With r2SCAN+rVV10, we obtain for C15 CaRh2 a calculated band gap of 0.0 eV. Measurements on CaRh2 (Fd-3m) find a band gap of 0 eV (C15, a metal, no gap).
Calculations on ReSeS in F-43m (start: r²SCAN) with GW (G0W0@r2SCAN) yield a calculated band gap of 1.1 eV. When ReSeS (alloy, P-1) is measured, the optical gap is 1.39 eV (exciton peak in optical absorption).